First-principles data

Task: estimate the LAK result for Pb$_6$SSe$_2$Te$_3$ in C2/m (remark: doubtful).
Answer: hole mass (harmonic mean over directions) 0.182 m_e

Q: What does BEEF-vdW give for Ti$_5$Al$_3$C in P6$_3$/mcm (lattice fixed to that of Zr$_5$Al$_3$C)?
A: The density of states within about 0.4 eV of the Fermi level is 1.083 states/eV per atom.

Task: estimate the DFT (LDA) result for C$_2$H$_6$Zn in P2$_1$/c (remark: without LO-TO splitting).
Answer: highest zone-center phonon frequency 3009 cm-1

Task: estimate the DFT-PBEsol result for Zr$_6$Ge$_2$N in P-31m (remark: without LO-TO splitting).
Answer: highest zone-center phonon frequency 407 cm-1

Q: What does DFT-PBEsol give for CsLiInBi in R3m (remark: doubtful)?
A: The mean electronic relative permittivity is 14.19 and the long-wavelength refractive index (mean over directions) is 3.767.

Q: What does rVV10 give for COSe in R3m ((10-10)-plane biaxial strain: +1.5%)?
A: The lowest optical phonon at the zone centre (negative if imaginary) is 86.76 cm⁻¹.

Task: estimate the HISS result for A15 Nb3Al in Pm-3n (-1.5% uniaxial strain along [001]).
Answer: volume 17 Å³/atom

Task: estimate the DFT-PBEsol result for CaNb$_2$S$_6$ in C2/m.
Answer: volume 24 Å³/atom

Q: What does GFN1-xTB (tight binding) give for In$_6$NPAs$_4$ in Pm?
A: The volume is 25 Å³/atom.

Q: What does MACE-MPA-0 (machine-learned potential) give for TaCrPt6 in P-6m2?
A: The volume is 15 Å³/atom.

Task: estimate the DFT (r2SCAN) result for Ir3Ge4 in R-3m.
Answer: formation energy -0.3 eV/atom

Q: What does rev-vdW-DF2 give for W4Se5Te3 in P3m1 (+2% biaxial strain in the (0001) plane)?
A: The volume is 23 Å³/atom.

Task: estimate the DFT (r2SCAN) result for stannite-type SnHgCu2Te4 (+3% (100) biaxial strain).
Answer: volume 31 Å³/atom

Q: What does SevenNet-l3i5+D3(BJ) (machine-learned potential) give for Ti3InN in Pm-3m?
A: The formation energy is -1.0 eV/atom.

Q: What does r2SCAN+rVV10 give for strontium diiodide (SrI$_2$) in R-3m?
A: The theoretical band gap is 4.0 eV.

Task: estimate the MACE-MPA-0 (machine-learned potential) result for V$_2$Ni$_3$Pd$_3$ in Fmmm.
Answer: formation energy -0.1 eV/atom

Task: estimate the SCAN+rVV10 result for CdNbPt$_2$ in P4/mmm.
Answer: density of states within about 0.2 eV of the Fermi level 0.376 states/eV per atom and mean Fermi velocity 6.686 10⁵ m/s

Q: What does DFT-PBEsol give for FeGe2 in P4/mmm (spins ferromagnetic)?
A: The net magnetic moment is 0.1 μB/atom.

Measurements on NbTe2 (C2/m) find a = 19.321, b = 3.634, c = 9.308 Å (295 K, powder XRD, on the paper's own axes). Measurements on unstrained NbTe2 (C2/m) find a density of 7.6 g/cm³.
Q: What does DFT (r2SCAN) give for monoclinic niobium(IV) telluride ((010)-plane biaxial strain: +4.5%)?
A: The lattice constant a is 15.73 Å, the lattice constant b is 3.634 Å, the lattice constant c is 10.04 Å, the density is 6.505 g/cm³, the mean distance to the nearest neighbour is 2.761 Å and the shortest distance from Te to its first shell of neighbours is 2.696 Å.

Q: What does HSE06+D3 give for Ga$_7$AlSe$_5$S$_3$ in P3m1?
A: The lattice constant a is 3.692 Å, the lattice constant c is 32.50 Å, the density is 4.355 g/cm³, the mean distance to the nearest neighbour is 2.408 Å, the shortest distance from S to its first shell of neighbours is 2.359 Å and the longest distance from S to its first shell of neighbours is 2.365 Å.

Q: What does PBEsol+D3(BJ) give for C$_{22}$H$_{15}$I$_2$O$_6$P in P1 (remark: doubtful: it includes the strain energy of another functional's geometry)?
A: The formation energy is -0.2 eV/atom.

Q: What does MACE-MPA-0 (machine-learned potential) give for HfZrCo$_4$ in P-3m1?
A: The elastic constant C44 is 39.05 GPa, the Poisson's ratio (Hill average) is 0.376, the longitudinal speed of sound in a polycrystal is 4.706 km/s, the transverse speed of sound in a polycrystal is 2.100 km/s and the elastic Debye temperature is 294.1 K.

Task: estimate the DFT-PBEsol result for MnPSiO in Pmc2$_1$.
Answer: density of states within about 0.2 eV of the Fermi level 0.331 states/eV per atom, spin polarisation near the Fermi level -39.14 % and largest spin moment on one atom 3.355 μB

Task: estimate the DFT (LDA) result for VFe2Al in Fm-3m (+1% biaxial strain in the (001) plane).
Answer: volume 11 Å³/atom